Computed values

ordered Si0.5Ge0.25Sn0.25 in R3m, no. 160, (11-20) facet, 8.2 Å film, hydrogen-capped
functional: PBEsol
EA: 3.43 eV

In3GaSe3S in Pm, sheet, 2 layers
functional: r2SCAN
remark: doubtful
ionization potential (IP): 5.75 eV

rutile SnO2 in P42/mnm
functional: PBE0@PBE
theoretical min. direct gap: 3.547 eV
experiment: band gap = 3.47 eV (298 K)

InTe in C2/m, no. 12, (110) facet, 8.3 Å film
functional: PBEsol
theoretical min. direct gap: 0.814 eV
experiment: bulk InTe (tetragonal TlSe-type, I4/mcm): band gap = 0.4 eV (77 K, scanning tunnelling spectroscopy)

Hf2NiCu in Amm2, (010) surface, 8.1 Å film
functional: optB88-vdW
remark: doubtful: it includes the strain energy of another functional's geometry
γ_surf: 2.01 J/m²

NaBaPdH3 in P6_3/mmc, no. 194, strontium at the sodium position, 1 in 6
functional: revPBE
net spin magnetisation per cell: 0.999 Bohr magnetons
highest spin magnetic moment among all atomic sites: 0.139 Bohr magnetons

ordered Sn0.5Ge0.5O2 in Cmmm, no. 65, (100) facet, 6.5 Å film
functional: PET-MAD-S 1.6+D3(BJ) (machine-learned potential)
γ_surf: 1.31 J/m²

WSTe in Pm, sheet, 2 layers
functional: optB88-vdW
remark: doubtful
workfunction: 4.19 eV

In2GaAlSb4 in P-4m2, no. 115
functional: PET-OMat-S (machine-learned potential)
bulk modulus B_0: 41 GPa

icosahedral boron arsenide (B6As), germanium at the boron position (next to 6 B), 1 in 24
functional: PBE+D3(BJ)
remark: doubtful: it includes the strain energy of another functional's geometry
substitution energy: 3.05 eV

In2CN in R-3m, no. 166
functional: PBE
atomic volume: 13.6 Å³ per atom

SrCdZnAs2 in P3m1, no. 156, (11-20) facet, 8.6 Å film
functional: PBE
remark: doubtful: it includes the strain energy of another functional's geometry
γ_surf: 0.51 J/m²

Ba2ZnGe2O7 in P-42_1m, no. 113
functional: PBEsol
formation energy: -2.27 eV atom⁻¹

Zr2CN in Pmmm, O substituting for N, under +3% of biaxial strain in the (100) plane ({110} on the underlying cubic axes), 1 in 8
functional: PBEsol
average DOS within approximately ±0.4 eV of the Fermi level: 0.271 states/eV per atom

PdNi in R-3m, (11-20) surface, 6.6 Å film
functional: LDA
γ_surf: 2.51 J/m²

BeMg2S2Se in P3m1, no. 156, neutral magnesium-on-beryllium antisite defect, 24-atom cell, from the pure elements
functional: r2SCAN
energy of formation: -1.55 eV

NaNO2 in Imm2, no. 44, (110) facet, 11.9 Å film
functional: r2SCAN
EA: 3.23 eV

CaSn in Cmcm, (010) surface, 16.9 Å film
functional: PBEsol
remark: doubtful: it includes the strain energy of another functional's geometry
γ_surf: 0.45 J/m²

α-quartz-type BeF2
functional: r2SCAN
unit-cell parameter a: 4.670 angstrom
lattice parameter c: 5.137 angstrom
mass density: 2.413 g/cm3
⟨d_NN⟩: 1.546 angstrom
smallest interatomic separation: 1.546 angstrom
experiment: a = 4.75, c = 5.188 Å (quartz type); BeF2 (amorphous): density = 1.986 g/cm³ (298 K)

GePBr in C2, no. 5
functional: rev-vdW-DF2
remark: doubtful
average DOS within approximately ±0.4 eV of the Fermi level: 0.125 states/eV per atom

TaWGe2Si2, (100) thin film, about 8 Å thick (on the ordered crystal's own axes)
functional: RPBE
remark: doubtful
average DOS within approximately ±0.2 eV of the Fermi level: 0.682 states/eV per atom

ZnSnAsP in Cc
functional: r2SCAN
directionally averaged hole effective mass (harmonic mean): 0.147 m₀
maximum zone-centre phonon frequency ω_max of the modelled cell: 334.2 cm-1
mixing energy relative to ZnSnAs2 and ZnSnP2 in the I-42d structure: 2.403 meV/atom

NdRh2Si2 in I4/mmm, no. 139, (100) facet, 4.0 Å film
functional: PBEsol
average DOS within approximately ±0.2 eV of the Fermi level: 0.754 states/eV per atom

PdTa2S4Se2 in Cm, sheet, 2 layers
functional: PBE+D3(BJ)
cleavage energy E_cl: 0.54 J/m²

ordered LiBr0.25Cl0.75 in Pm-3m, no. 221
functional: PET-MAD-S 1.6 (machine-learned potential)
bulk modulus B_0: 34 GPa

InGaS3 in Cm, no. 8, cadmium at the indium position (6-fold site), 25% Cd
functional: LAK
net spin magnetisation per cell: 1 Bohr magnetons
highest spin magnetic moment among all atomic sites: 0.402 Bohr magnetons

CSi7 in Amm2, no. 38, neutral silicon vacancy defect (site 5 of 5), 32-atom cell, C-rich
functional: MACE-MPA-0 (machine-learned potential)
energy of formation: 1.27 eV

SnSi5C6 in P3m1, no. 156, neutral silicon vacancy defect (site 2 of 5), 48-atom cell, from the pure elements
functional: PBEsol
energy of formation: 7.22 eV

IrPd2NiGe2 in P-4m2, no. 115, (001) facet, 6.4 Å film
functional: r2SCAN
remark: doubtful: it includes the strain energy of another functional's geometry
γ_surf: 1.36 J/m²

MgCdZn4O6 in Cm, (010) surface, 10.0 Å film
functional: PBE
⟨d_NN⟩: 1.967 angstrom
z_max − z_min of the slab's atomic positions: 8.853 angstrom
smallest interatomic separation: 1.871 angstrom

HfN in P6_3/mmc, no. 194, under -3% of biaxial strain in the (0001) plane
functional: r2SCAN
average DOS within approximately ±0.4 eV of the Fermi level: 0.259 states/eV per atom

α-CsHF2 in I4/mcm, (100) surface, 9.2 Å film
functional: HSE06@PBE
EA: 0.89 eV